Calculated properties

formula	space group	system	functional	theoretical band gap [eV]	experiment
ScPb2NbO6	Amm2	-1% (001) biaxial strain	HSEsol	3.8	unstrained ScPb2NbO6 (alloy, Pm-3m): band gap 3.2 eV (optical absorption edge)
ZrPtS4	P2/m	-2% (100) biaxial strain	GW (G0W0@PBE)	1.1	-